amorphous Al₀.₉B₀.₁O₀.₉₁N₀.₃₉/gallium nitride insulator-semiconductor interface; r²SCAN with hybrid band edges (remark: a learned potential made the glass); valence-band offset ΔEv (barrier for holes from GaN into Al₀.₉B₀.₁O₀.₉₁N₀.₃₉) 0.470 eV
diplatinum silicide (101) [I4/mmm] on top of Sr₂ZnN₂ (110) [I4/mmm]; r²SCAN+rVV10; minimum distance across the interface d_min 1.77 Å; dipole-induced potential shift at the interface 2.33 eV
sodium (110) [Im3̄m] on strontium fluoride (110) [Fm3̄m], coincidence cell 2; r²SCAN+rVV10 with HSE06 band edges (remark: this method failed a lab check: a barrier's change between two metals on one substrate); ΦBn 1.69 eV; ΦBp 7.38 eV
silver (100) [Fm3̄m] on calcium titanium silicate (100) [P2₁/c]; r²SCAN+rVV10 with HSE06 band edges (remark: this method failed a lab check: a barrier's change between two metals on one substrate); ΦBn 0.478 eV; ΦBp 4.26 eV
P-3m1 Ge2Sb2Te5(0001) on Fddd RuGa2(010); r²SCAN+rVV10; work of interfacial separation 1.12 J m-2; minimum distance across the interface d_min 2.60 Å; dipole-induced potential shift at the interface -0.540 eV
amorphous SiO₂/HfO₂ stack with an oxide layer whose cations are 50% actinium and 50% germanium; DFT-r2SCAN (remark: a learned potential made the glass); threshold-voltage change (ΔVTH) -0.442 V; extra thickness 3.01 Å; energy difference ΔE per cation relative to the parent oxide crystal -0.364 eV
lanthanum disilicate (100) [P2₁/c]/calcium bromide (100) [Pnnm] stack; r²SCAN+rVV10 with HSE06 band edges; valence-band edge of La₂Si₂O₇ above that of CaBr₂ -0.529 eV; conduction-band edge of La₂Si₂O₇ above that of CaBr₂ 0.534 eV
zinc monoarsenide (010) [Pbca] on top of silicon (110) [Fd3̄m]; r²SCAN+rVV10; work of interfacial separation 2.05 J m-2; minimum distance across the interface d_min 2.32 Å; dipole-induced potential shift at the interface -0.639 eV
calcium titanate (100) [Pnma] on top of aluminum antimonide (110) [F4̄3m]; r²SCAN+rVV10; work of interfacial separation 0.889 J m-2; minimum distance across the interface d_min 1.76 Å; dipole-induced potential shift at the interface -0.558 eV
Fm-3m LaTe(100) on Aea2 Si2CN4(100); r²SCAN+rVV10 with HSE06 band edges (remark: this method failed a lab check: a barrier's change between two metals on one substrate); ΦBn 2.49 eV; ΦBp 3.28 eV
zinc gallate (111) [Fd3̄m] on top of potassium antimonide (101̄0) [P6₃/mmc], coincidence cell 2; r²SCAN+rVV10; work of interfacial separation 1.80 J m-2; minimum distance across the interface d_min 2.48 Å; dipole-induced potential shift at the interface 0.685 eV
C54 TiGe₂; DFT-r2SCAN; atomic volume 16 Å³ per atom [experiment: volume = 15.97 Å³/atom (diffraction)]
silver (110) [Fm3̄m] on top of strontium fluoride (110) [Fm3̄m]; r²SCAN+rVV10 (remark: this method failed a lab check: work of separation); work of interfacial separation 0.663 J m-2
palladium (111)/calcium oxide (001) interface; r²SCAN+rVV10 with HSE06 band edges; ΦBn 3.16 eV
Li₂ScZn₄ (I4/mmm, #139); DFT-r2SCAN; shear modulus μ 31 GPa; Young's modulus 80 GPa
cesium (110) [Im3̄m] on molybdenum ditelluride (0001) [P6₃/mmc]; r²SCAN+rVV10 with HSE06 band edges (remark: this method failed a lab check: a barrier's change between two metals on one substrate); ΦBn 0.261 eV; ΦBp 0.948 eV
Cmc21 Bi2GeO5(110) on P4mm BaTiO3(110); r²SCAN+rVV10 with HSE06 band edges; valence-band edge of Bi₂GeO₅ above that of BaTiO₃ 0.757 eV; conduction-band edge of Bi₂GeO₅ above that of BaTiO₃ 1.00 eV
lithium hydroxide (001) [P4/nmm]/magnesium bismuthate (100) [P4₂/mnm] stack; r²SCAN+rVV10 with HSE06 band edges; valence-band edge of LiOH above that of Bi₂MgO₆ 0.655 eV; conduction-band edge of LiOH above that of Bi₂MgO₆ 5.77 eV
Ti2WSi6 (C222); DFT-r2SCAN; atomic volume 14 Å³ per atom
HfGe2 (Cmcm); DFT-r2SCAN; heat of formation -0.5 eV per atom
Pm-3n Cr3Si(110) on Pbam Bi2Al4O9(010); r²SCAN+rVV10 (remark: this method failed a lab check: work of separation); work of interfacial separation 2.32 J m-2
zinc tin arsenide (110) [I4̄2d] on top of copper indium diselenide (110) [I4̄2d]; r²SCAN+rVV10; work of interfacial separation 1.33 J m-2; minimum distance across the interface d_min 2.34 Å; dipole-induced potential shift at the interface -0.0819 eV
dysprosium oxide (110) [Ia3̄] on top of RbDyO₂ (101̄4) [R3̄m]; r²SCAN+rVV10; work of interfacial separation 1.40 J m-2; minimum distance across the interface d_min 2.26 Å; dipole-induced potential shift at the interface 0.665 eV
RbY(SeO₃)₂ (Pnma, #62); DFT-r2SCAN; net magnetic moment μ 0.0 Bohr magnetons per atom
Nb₂Se₃ (101̄) [P2₁/m] on Bi₁₂GeO₂₀ (110) [I23], coincidence cell 2; r²SCAN+rVV10 with HSE06 band edges (remark: this method failed a lab check: a barrier's change between two metals on one substrate); ΦBn 1.04 eV; ΦBp 2.33 eV
Zr₂GeTe (R3m, #160); DFT-r2SCAN; shear modulus μ 59 GPa; Young's modulus 148 GPa
Pnma PtSi(101) on P-4m2 AlGaAs2(112) [zincblende (110)]; r²SCAN+rVV10; minimum distance across the interface d_min 2.39 Å; dipole-induced potential shift at the interface 0.218 eV
copper (100) [Fm3̄m] on lanthanum aluminate (100) [Pm3̄m]; r²SCAN+rVV10 with HSE06 band edges (remark: this method failed a lab check: a barrier's change between two metals on one substrate); ΦBn 1.60 eV; ΦBp 3.27 eV
Ca₄OSe₃ (Pmn2₁, #31); DFT-r2SCAN; atomic volume 28 Å³ per atom
aluminum titanate (010) [Cmcm] on top of molybdenum ditelluride (0001) [P6₃/mmc]; r²SCAN+rVV10; work of interfacial separation 0.353 J m-2; minimum distance across the interface d_min 3.10 Å; dipole-induced potential shift at the interface 0.160 eV
germanium telluride (100) [Fm3̄m]/Sb₂TeSe₂ (0001) [R3m] stack, coincidence cell 2; r²SCAN+rVV10 with HSE06 band edges; valence-band edge of GeTe above that of Sb₂TeSe₂ 0.773 eV; conduction-band edge of GeTe above that of Sb₂TeSe₂ 0.550 eV
Ti₃O (0001) [P3̄1c] on top of indium monoselenide (0001) [R3m]; r²SCAN+rVV10; minimum distance across the interface d_min 2.45 Å; dipole-induced potential shift at the interface -0.654 eV